Computed values

GGA-PBEsol gives dicalcium aluminate in Immm (cell parameters taken from Sr2Al2O5) a theoretical bandgap energy of 2.13 eV. optB88-vdW predicts that MgIrRhAl in F-43m (+2% biaxial strain in the (001) plane) has a theoretical bandgap energy of 0.00 eV. When Ga0.25Al0.75N (alloy, wurtzite, P63mc) is measured, the band gap is 5.25 eV (film, 300 K, deep-UV photoluminescence). HSE predicts that ordered Ga0.25Al0.75N in R3m has a theoretical bandgap energy of 4.19 eV. HSE12s gives MgV2O4 in Cmcm ((010)-layered antiferromagnetic order) (remark: doubtful) a theoretical bandgap energy of 3.26 eV.